1. 3R-AlCuO₂: PET-OMAD-S (machine-learned potential) G_VRH 76.56 GPa, polycrystalline Young's modulus (Hill) 201.1 GPa, Poisson's ratio from the Hill-averaged bulk and shear moduli 0.314, longitudinal wave velocity of the polycrystalline aggregate 7.414 km/s, aggregate shear-wave velocity VS 3.864 km/s, Debye temperature from elastic constants 599.1 K
2. KF (space group Fm3̄m): PBE G_VRH 16.95 GPa, polycrystalline Young's modulus (Hill) 42.79 GPa, C11 61.51 GPa, C12 14.25 GPa, C44 13.54 GPa, highest Gamma-point phonon wavenumber of the calculated cell 195.5 1/cm; vs expt.: shear modulus = 16.7 GPa (rock salt, 295 K, Hill average of single-crystal constants, ultrasonic pulse), Young's modulus = 41 GPa, C11 = 65.6 GPa (NaCl type, single crystal, 298 K), C12 = 14.6 GPa (NaCl type, single crystal, 298 K), C44 = 12.81 GPa (single crystal, 298 K)
3. B2 ZnAu: revTPSS (remark: doubtful) average Fermi velocity 15.29 10⁵ m/s
4. AgFe₃ (space group Pm3̄m): r²SCAN (remark: doubtful: it includes the strain energy of another functional's geometry) ΔE_mix vs. Fm3̄m Ag and Fm3̄m Fe -227.3 meV per atom
5. rock salt ZrC (space group Fm3̄m): SCAN DOS within ~0.2 eV of EF 0.134 states/eV per atom
6. rock salt CdS (space group Fm3̄m): PBE0@PBE calculated band-gap energy 1.82 eV; vs expt.: CdS (phase not stated): band gap = 2.5 eV (macroscopic crystal)
7. ZnBeS₂ (space group P3m1), +1% [0001] uniaxial strain: PBEsol lowest Γ-point phonon frequency excluding acoustic modes (imaginary reported as negative) 108.6 1/cm, orientation-averaged phonon thermal conductivity at 300 K 30.96 W m⁻¹ K⁻¹, κ_lat ⊥ c at 300 K 33.40 W m⁻¹ K⁻¹, c-axis phonon thermal conductivity κph at T = 300 K 26.09 W m⁻¹ K⁻¹, isotropic average of the lattice thermal conductivity tensor at 300 K in the absence of isotopic disorder 33.36 W m⁻¹ K⁻¹
8. vacancy-ordered double perovskite SnRb₂Cl₆: PBEsol (remark: without LO-TO splitting) top zone-centre optical mode 299 1/cm; vs expt.: highest zone-centre phonon = 318 cm⁻¹ (at room temperature, by Raman spectroscopy, on small crystals)
9. wurtzite BP, P = 1.5 GPa: PET-OMat-S+D3(BJ) (machine-learned potential) (remark: without LO-TO splitting) top zone-centre optical mode 827 1/cm; vs expt.: BP (zinc blende, F-43m) at ambient pressure: highest zone-centre phonon = 794 cm⁻¹ (300 K, Raman scattering)
10. B₂NAs (space group P4̄m2), +2% biaxial strain parallel to (001): r²SCAN calculated minimum direct energy gap 0.215 eV
11. AlTi₃B (space group Pm3̄m): PBEsol crystal density 3.976 g cm⁻³, mean nearest-neighbour distance 2.291 Å, lattice constant a 4.231 Å, average distance from the B site to its 6 nearest neighbors 2.116 Å
12. Cu₂TaTi (space group P6̄m2): PBEsol (remark: without LO-TO splitting) top zone-centre optical mode 246 1/cm
13. ScB₂ (space group P6/mmm), constrained to the YB₂ lattice: LDA DOS within ~0.2 eV of EF 0.370 states/eV per atom, average Fermi velocity 5.488 10⁵ m/s, G_VRH 131.8 GPa, polycrystalline Young's modulus (Hill) 270.5 GPa, C11 334.6 GPa, C12 7.20 GPa; vs expt.: unstrained ScB2 (P6/mmm): Young's modulus = 480 GPa (experiment quoted from Levchenko et al.)
14. PdK₂F₄ (space group P4/mmm): PBE0@PBE calculated band-gap energy 3.98 eV
15. fluorite-type Al₂Pt, +1.5% biaxial strain parallel to (110): PBEsol crystal density 7.978 g cm⁻³, mean nearest-neighbour distance 2.554 Å, min. Pt–1NN distance 2.554 Å, largest Pt–ligand distance in the first coordination shell 2.573 Å, out-of-plane strain ε⊥ for the (110) orientation -1.842 %; vs expt.: unstrained Al2Pt (Fm-3m): density = 7.963 g/cm³ (X-ray)
16. Na₄H₃Cl (space group Pm3̄m): PBE average high-frequency dielectric constant 2.922, zero-frequency electronic refractive index (directional average) 1.710, extraordinary minus ordinary refractive index 0.000
17. NaCl-type SrO, +2.25% biaxial strain parallel to (001), zero out-of-plane strain: GLLB-SC calculated minimum direct energy gap 6.955 eV; vs expt.: unstrained SrO (NaCl structure, Fm-3m): smallest direct gap = 5.79 eV (2 K, at X)
18. WTiC (space group P3m1): LDA (remark: doubtful: it includes the strain energy of another functional's geometry) enthalpy of formation -0.55 eV atom⁻¹
19. Nowotny–Juza ZnLiP: LDA calculated minimum direct energy gap 1.761 eV
20. alpha-Sc, P = 4.5 GPa: PBEsol mean atomic volume 22.1 Å³ per atom; vs expt.: Sc (P63/mmc) at ambient pressure: volume = 24.81 Å³/atom (diffraction)
21. InAl2PAs2 (space group P3m1), -1.5% uniaxial strain along [1-100]: PET-OMat-S (machine-learned potential) strain energy 1.525 meV per atom, uniaxial stress (+ tensile, − compressive) -1.346 GPa
22. Mg₂Si (space group Fm3̄m), +3% [001] uniaxial strain: PBEsol mean atomic volume 21.5 Å³ per atom; vs expt.: unstrained Mg2Si (Fm-3m): volume = 21.22 Å³/atom (diffraction)
23. TiSiC₂ (space group R3m): rev-vdW-DF2 enthalpy of formation -0.15 eV atom⁻¹
24. AlB2-type YB₂, P = 8 GPa: PBEsol Debye temperature from elastic constants 835.5 K
25. ordered TiNb₀.₅Ta₀.₅N₂ (space group Cmmm): PBEsol (remark: without LO-TO splitting) top zone-centre optical mode 631 1/cm
26. Ba₂NH (space group R3̄m), +1% biaxial strain parallel to (0001): RPBE mean atomic volume 25.9 Å³ per atom; vs expt.: unstrained Ba2NH (R-3m): volume = 23.97 Å³/atom (293 K, diffraction)
27. TiZrHfN₃ (space group I4mm): SevenNet-0 (machine-learned potential) bulk modulus B0 286 GPa
28. PtAg (space group I41/amd): EAM (force field) mean atomic volume 15.2 Å³ per atom
29. zinc blende ZnO, P = 15 GPa: HSE06@PBE calculated band-gap energy 2.67 eV; vs expt.: ZnO (zinc blende, F-43m) at ambient pressure: band gap = 3.27 eV
30. rock salt CaS, +2.4% biaxial strain parallel to (001): PBEsol crystal density 2.578 g cm⁻³, mean nearest-neighbour distance 2.794 Å, min. S–1NN distance 2.794 Å, largest S–ligand distance in the first coordination shell 2.883 Å, out-of-plane strain ε⊥ for the (001) orientation -0.774 %; vs expt.: unstrained CaS (oldhamite, Fm-3m): density = 2.58 g/cm³ (specific gravity)
31. Heusler AlPd₂Ti: PBEsol enthalpy of formation -0.77 eV atom⁻¹
32. IrCuAl3 (space group P3m1): r²SCAN enthalpy of formation -0.66 eV atom⁻¹